DFT results

GeNi8Si7 [#6]
functional: GFN1-xTB (tight binding)
remark: doubtful: it relaxed to a cell whose proportions differ from the given one's by over 8%; without LO-TO splitting
top zone-centre optical mode: 295 cm-1

Br3Cl3Ge2K2 [#115]
functional: SevenNet-l3i5 (machine-learned potential)
cell volume per atom: 31.6 Å^3/atom

rhombohedral RbGeI3 [R3m], +1.5% biaxial strain in the (10-10) plane
functional: rSCAN
remark: doubtful: the k-mesh, or the interpolation on it, may be too coarse
average electron effective mass: 0.35 m0

Ag
functional: AM05
average DOS within approximately ±0.2 eV of the Fermi level: 0.269 states/eV per atom
Fermi-surface average of v_F: 14.18 10⁵ m/s
Drude plasma energy ħω_p averaged over directions: 9.056 eV
ρ × λ (directional average): 8.712 10⁻¹⁶ Ω m²
experimental value: plasma energy 9.2 eV (optical constants)

BrGdO2Sr [#63]
functional: PBE+U
magnetic moment: 0.00 Bohr magnetons per atom

CuS2Sb [#160]
functional: PET-OMAD-S (machine-learned potential)
remark: without LO-TO splitting
top zone-centre optical mode: 346 cm-1
experimental value: CuS2Sb (orthorhombic chalcostibite, Pnma): highest zone-centre phonon 332 cm⁻¹ (film, Raman spectroscopy)

fluorite-type AuGa2
functional: optB88-vdW
single-crystal elastic constant C44: 18.70 GPa
polycrystalline Poisson's ratio ν (Hill average): 0.399
longitudinal acoustic velocity (polycrystalline average): 3.038 km s⁻¹
aggregate shear-wave velocity V_S: 1.246 km s⁻¹
elastic-constant Debye temperature T_D: 154.7 K
experimental value: Debye temperature 192 K (CaF2 type, calorimetric, from 1.4-4.2 K heat capacity, low-temperature calorimetry)

Co7PtPd6 [P4/mmm]
functional: EAM (force field)
single-crystal elastic constant C44: 96.07 GPa
polycrystalline Poisson's ratio ν (Hill average): 0.352
longitudinal acoustic velocity (polycrystalline average): 4.997 km s⁻¹
aggregate shear-wave velocity V_S: 2.389 km s⁻¹
elastic-constant Debye temperature T_D: 339.1 K

AgAlCu [#156], [1-100], [11-20] shear strain component = +6.75%
functional: DFT (PBE)
calculated E_gap: 0.00 eV

LaTaO4 [P-4m2]
functional: AM05
harmonic average of the effective mass of holes over crystal directions: 4.118 m0

Fe2Ga10HfSr [#47]
functional: DFT-LDA
cell volume per atom: 16.2 Å^3/atom

F11FeKZr2 [#12]
functional: r2SCAN meta-GGA
magnetic moment: 0.27 Bohr magnetons per atom

Ag3BrCl2 [#139]
functional: DFT (PBEsol)
lattice constant a: 3.923 angstrom
c-axis lattice parameter: 16.48 angstrom
crystal density: 6.212 g/cm3
nearest-neighbor distance averaged over all atoms: 2.699 angstrom

TiNbAl6 [Cmmm], -1.5% uniaxial strain along [100]
functional: DFT (PBE)
lattice constant a: 5.358 angstrom
b-axis lattice constant: 8.668 angstrom
c-axis lattice parameter: 5.444 angstrom
crystal density: 3.975 g/cm3
nearest-neighbor distance averaged over all atoms: 2.679 angstrom
d_min(Nb–first shell): 2.679 angstrom

AlIn2O6Y [#146], +1.6% [0001] uniaxial strain
functional: DFT (PBE)
cell volume per atom: 12.6 Å^3/atom

FeNi6Pt [#25], under biaxial strain of +1% in the (001) plane
functional: DFT-LDA
magnetic moment: 0.85 Bohr magnetons per atom

NiPSe3 [R3], +0.75% biaxial strain in the (0001) plane
functional: TASK
largest local magnetic moment (spin contribution): 1.397 μB

GaInN2 [#156], -0.5% [0001] uniaxial strain
functional: DFT (PBEsol)
cell volume per atom: 13.3 Å^3/atom

AlInSb2 [#115], under biaxial strain of -0.75% in the (001) plane
functional: r2SCAN meta-GGA
cell volume per atom: 32.0 Å^3/atom

Al7Cu3Ni2Ru2 [#99]
functional: DFT (PBE)
crystal density: 6.322 g/cm3
nearest-neighbor distance averaged over all atoms: 2.553 angstrom
lattice constant a: 3.008 angstrom
c-axis lattice parameter: 20.29 angstrom
first-shell ⟨d⟩ at the Ni site: 2.664 angstrom

W2SeTe3 [C2/m]
functional: DFT-LDA
cell volume per atom: 23.3 Å^3/atom

Mg5ZnSe6 [Cmmm]
functional: DFT (PBEsol)
remark: doubtful
average electron effective mass: 0.19 m0

CsRbPb2Sn2O7 [P3], +3% uniaxial strain along [1-100]
functional: PET-MAD-S 1.6 (machine-learned potential)
cell volume per atom: 22.3 Å^3/atom

Al4As4In3P3 [#160], under biaxial strain of +0.8% in the (0001) plane
functional: PET-OMAD-S+D3(BJ) (machine-learned potential)
strain energy per atom: 1.331 meV/atom
average in-plane stress (σ_xx + σ_yy)/2 (tensile > 0): 1.133 GPa

Zn6S5Te [Cm], +1% uniaxial strain along [100]
functional: DFT (PBE)
lattice constant a: 20.66 angstrom
b-axis lattice constant: 3.929 angstrom
c-axis lattice parameter: 6.828 angstrom
crystal density: 4.333 g/cm3
nearest-neighbor distance averaged over all atoms: 2.382 angstrom
d_min(Zn–first shell): 2.328 angstrom

CHf2In MAX phase
functional: DFT (PBE)
average DOS within approximately ±0.2 eV of the Fermi level: 0.247 states/eV per atom

AlSbV2Y2 [#38]
functional: DFT (PBEsol)
remark: not the ground state
crystal density: 5.604 g/cm3
nearest-neighbor distance averaged over all atoms: 2.766 angstrom
lattice constant a: 5.798 angstrom
b-axis lattice constant: 4.084 angstrom
c-axis lattice parameter: 10.72 angstrom
average distance from the V site to its 5 nearest neighbors: 2.670 angstrom

MoSi4W [#3]
functional: PET-OMat-S (machine-learned potential)
heat of formation: -0.36 eV per atom

AlGaMgO4 [#160], under biaxial strain of +2.4% in the (11-20) plane
functional: DFT (PBEsol)
cell volume per atom: 10.6 Å^3/atom

GePb3Sn2 [#44], under biaxial strain of +4.5% in the (010) plane
functional: DFT (PBE)
average DOS within approximately ±0.2 eV of the Fermi level: 0.259 states/eV per atom
strain energy per atom: 27.76 meV/atom
average in-plane stress (σ_xx + σ_yy)/2 (tensile > 0): 2.336 GPa

Ga4S3Se5Tl4 [#156], under biaxial strain of -2% in the (0001) plane
functional: PBE+D3(BJ)
cell volume per atom: 25.6 Å^3/atom

O6Se2Ti [#14], (100) in-plane biaxial strain of +3%, no out-of-plane cell relaxation
functional: SevenNet-0 (machine-learned potential)
strain energy per atom: 6.093 meV/atom
average in-plane stress (σ_xx + σ_yy)/2 (tensile > 0): 1.999 GPa